Calculated properties

In2Ga2SSe3, sheet | PBE+D3(BJ) (remark: doubtful: it includes the strain energy of another functional's geometry) | E_f: -0.5 eV atom⁻¹
RuCoNiSi6 (space group #156) | DFT-PBE | E_f: -0.4 eV atom⁻¹
AuInSn (space group #216) | PET-OMat-S (machine-learned potential) | E_f: -0.2 eV atom⁻¹
HfSiO4 (space group #164) | LAK | E_f: -3.2 eV atom⁻¹ [experiment: HfSiO4 (I41/amd): formation enthalpy = -2050 kJ/mol (powder, 298 K, drop solution calorimetry)]
cubic CdSe (space group #216) | DFT-PBEsol | E_f: -0.6 eV atom⁻¹ [experiment: CdSe (wurtzite, P63mc): formation enthalpy = -34.6 kcal/mol, or -0.75 eV/atom (298 K)]
TaCu (space group R-3m) | DFT-PBEsol | E_f: 0.3 eV atom⁻¹
SrMnSO2 (space group #123) | DFT (LDA) (remark: not the ground state) | E_f: -1.8 eV atom⁻¹
MoWO5 (space group #38) | PBE+rVV10L (remark: doubtful: it includes the strain energy of another functional's geometry) | E_f: -2.0 eV atom⁻¹
TaNbP2 (space group #174) | DFT-r2SCAN | E_f: -0.5 eV atom⁻¹
In4Fe2O9 (space group #55) | PBE+U | E_f: -1.7 eV atom⁻¹
Ga2SeS (space group #164) | MACE-MPA-0 (machine-learned potential) (remark: doubtful: it includes the strain energy of another functional's geometry) | E_f: -0.6 eV atom⁻¹
WC-type MoN (space group P-6m2) | optB88-vdW | E_f: -0.7 eV atom⁻¹ [experiment: MoN (phase not stated): formation enthalpy = -17 kcal/mol]
CoAg (space group #187) | DFT-PBEsol (remark: doubtful: it includes the strain energy of another functional's geometry) | E_f: 0.5 eV atom⁻¹
HfZrSe4 (space group #164) | PBE+D3(BJ) | E_f: -1.3 eV atom⁻¹
GdGaO3 (space group #12) | DFT-r2SCAN (remark: doubtful: it includes the strain energy of another functional's geometry) | E_f: -2.9 eV atom⁻¹
Y2HfTiO7 (space group #8) | DFT-PBE | E_f: -3.4 eV atom⁻¹
Ag3Cu3Sn2 (space group #160) | PET-OMat-S (machine-learned potential) | E_f: 0.1 eV atom⁻¹
In3Al3N4As2 (space group #156) | rSCAN (remark: doubtful: it includes the strain energy of another functional's geometry) | E_f: -0.4 eV atom⁻¹
WO3 (space group #113) | DFT (LDA) | E_f: -2.5 eV atom⁻¹ [experiment: WO3 (P21/c): formation enthalpy = -842.91 kJ/mol, or -2.184 eV/atom (single crystal, 298.15 K, bomb calorimetry)]
TaGeSi (space group #107) | DFT (LDA) | E_f: -0.4 eV atom⁻¹
Na4Cd2CS2 (space group P4/mmm) | DFT-PBE | E_f: -0.1 eV atom⁻¹
Ca4Al2TaNbO12 (space group #139) | DFT-PBE | E_f: -2.9 eV atom⁻¹
LiCr3O8 (space group #58) | DFT-PBEsol (remark: not the ground state) | E_f: -1.9 eV atom⁻¹
Ru3IrCo3 (space group P3m1) | PET-OMat-S (machine-learned potential) | E_f: 0.1 eV atom⁻¹